| Formula | Space group | System | Method | Remark | Maximum zone-center phonon frequency (no LO-TO splitting) [cm⁻¹] | observed |
|---|---|---|---|---|---|---|
| ordered In0.5Ga0.5S | - | two-dimensional crystal, both in-plane lattice constants changed by +1% | PET-MAD-S 1.6 (machine-learned potential) | without LO-TO splitting | 325 | - |
| Ag2CoAl | P4/mmm | - | DFT (r2SCAN) | without LO-TO splitting | 268 | - |
| NiO | P4/nmm | - | rev-vdW-DF2 | without LO-TO splitting | 607 | NiO (R-3m): highest zone-centre phonon = 398.6 cm⁻¹ (295 K, infrared reflectivity) |
| CoZnAl | F-43m | - | DFT (PBE) | without LO-TO splitting | 291 | - |
| Ba3HfTi2O9 | P4mm | - | r2SCAN+rVV10 | without LO-TO splitting | 726 | - |
| Ca3NAs | Pm-3m | on the lattice of Ca3NP | SevenNet-0 (machine-learned potential) | without LO-TO splitting | 336 | - |
| InCrF4 | P-43m | - | CHGNet 0.3.0 (machine-learned potential) | without LO-TO splitting | 332 | - |
| B1 SiC | - | +3.6% [111] uniaxial strain, lateral dimensions fixed | DFT (PBEsol) | without LO-TO splitting | 395 | unstrained SiC (3C (zinc blende), F-43m): highest zone-centre phonon = 797.5 cm⁻¹ (292 K, FTIR reflectance) |
| CaTlBi | F-43m | - | PBE+D3 | without LO-TO splitting | 119 | - |
| ZrOS | F-43m | - | DFT (r2SCAN) | without LO-TO splitting | 376 | - |
| CsCl-type FeAl | - | +1.2% biaxial strain parallel to (001) | CHGNet 0.3.0 (machine-learned potential) | without LO-TO splitting | 250 | - |
| ordered Hf0.25Zr0.75S2 | Cmmm | - | MACE-MPA-0 (machine-learned potential) | doubtful: it relaxed to a cell whose proportions differ from the given one's by over 8%; without LO-TO splitting | 291 | - |
| In2AuCl3 | P-3m1 | - | DFT (PBEsol) | without LO-TO splitting | 184 | - |
| Ga2AlBAs4 | Pmm2 | - | rVV10 | without LO-TO splitting | 614 | - |
| BeCdNCl | P3m1 | at 20 GPa | PET-OMAD-S (machine-learned potential) | without LO-TO splitting | 1263 | - |
| TaGeSi | I4mm | lattice parameters set to WGeSi values | MACE-MPA-0 (machine-learned potential) | without LO-TO splitting | 318 | - |